| formula | symmetry | case | experimental value | method | remark | result |
|---|---|---|---|---|---|---|
| B27 TiSi | - | - | a = 6.55, b = 3.64, c = 4.99 Å (published cell of synthetic TiSi, on the paper's own axes) | revTPSS | - | lattice constant a 6.461 angstrom; b 3.623 angstrom; cell length c 4.975 angstrom |
| orthorhombic Ba3Tb2P4S16 | Pbcn | on the r2SCAN structure | - | HSE06 | 4f levels left out | calculated energy gap 3.38 eV |